Simulation summary

Calculations on HfZr3C2N2 in Pmmm with PBEsol yield an atomic volume of 12.1 Å^3/atom.

With HSE06, we obtain for Ge3Si7 in R3m (-0.75% biaxial strain in the (0001) plane) an atomic volume of 20.6 Å^3/atom.

With LDA, we obtain for BSeCl in Amm2 (+2% uniaxial strain along [010]) an atomic volume of 22.9 Å^3/atom.

Calculations on TaNi3 in Fmmm with PBEsol yield an atomic volume of 11.9 Å^3/atom. Measurements on TaNi3 (Pmmn) find a volume of 12.34 Å³/atom (diffraction).

Calculations on Cd3ZnO4 in P-43m (+1% biaxial strain in the (110) plane) with HISS yield an atomic volume of 14.9 Å^3/atom.

With PBEsol, we obtain for BeZn3Se3Te in P3m1 an atomic volume of 22.4 Å^3/atom.

With r2SCAN, we obtain for MgCd3S4 in P3m1 (+3% uniaxial strain along [0001]) an atomic volume of 25.0 Å^3/atom.

Calculations on HfSnO4 in Cmmm with PBEsol yield an atomic volume of 12.3 Å^3/atom.

Calculations on RuNiCu in P4mm with PBEsol yield an atomic volume of 11.8 Å^3/atom.

With PBEsol, we obtain for Pb3Hg2Se3Te2 in Cm an atomic volume of 28.5 Å^3/atom.

Calculations on Fe3N2 in I4/mmm (+0.75% uniaxial strain along [100]) with BEEF-vdW (remark: not the ground state) yield an atomic volume of 9.6 Å^3/atom.

With PET-OMat-S (machine-learned potential), we obtain for Sn2GeSi in Pmm2 (at 1 GPa) an atomic volume of 28.3 Å^3/atom.

Calculations on Ca2ScSe3 in C2/m with MACE-MPA-0 (machine-learned potential) yield an atomic volume of 24.2 Å^3/atom.

Calculations on W2Nb in Cmcm with r2SCAN yield an atomic volume of 16.5 Å^3/atom.

Calculations on Mg2Sn2GeO8 in C2 with rigid-ion Morse (force field) yield an atomic volume of 11.8 Å^3/atom.

Calculations on HfMoSn2S8 in C2/m (at 0.5 GPa) with PBEsol yield an atomic volume of 22.0 Å^3/atom.